According to r2SCAN+rVV10, Ge3Mo2O12 (C2/c) has a formation energy of -1.9 eV/atom.
According to r2SCAN, Pd3Pb (Pm-3m) has a formation energy of -0.3 eV/atom. In experiments on it, the formation enthalpy is -118 kJ/mol (give or take 0.032, by direct synthesis calorimetry).
At the PBEsol level, Tc3H (P63/mmc) shows a formation energy of -0.1 eV/atom.
At the r2SCAN level, Ti9Nb9Zn17Ga37 (Immm) shows a formation energy of -0.3 eV/atom.
According to r2SCAN+rVV10, TeSeO4 (P21) has a formation energy of -0.9 eV/atom.
According to r2SCAN+rVV10, Bi3SbTe2 (C2/c) has a formation energy of -0.1 eV/atom.
At the r2SCAN level, Y10Pt5Bi (I422) shows a formation energy of -1.0 eV/atom.
According to r2SCAN, Ti3C2N (P4/nmm) has a formation energy of -1.3 eV/atom.
At the r2SCAN+rVV10 level, AlPO4 (P-1) (no spin) shows a formation energy of -2.9 eV/atom. When AlPO4 (phase not stated) is measured, the formation enthalpy is -1733.8 kJ/mol, or -2.9949 eV/atom (single crystal, 298 K).
At the r2SCAN level, La2TeO6 (P1) shows a formation energy of -2.7 eV/atom.
According to r2SCAN, GaAl2CrVSiO12 (P-1) has a formation energy of -2.5 eV/atom.
According to r2SCAN+rVV10, In4ZrSe2S6 (R3m) has a formation energy of -0.9 eV/atom.
According to r2SCAN, AuInO2 (P63/mmc) has a formation energy of -1.2 eV/atom.
At the HSE06 level, MgZnS2 (F-43m) shows a formation energy of -1.3 eV/atom.
At the r2SCAN level, TcAlGe (C2/c) shows a formation energy of -0.4 eV/atom.
At the r2SCAN level, Ni3Al2Si (P-3m1) shows a formation energy of -0.6 eV/atom.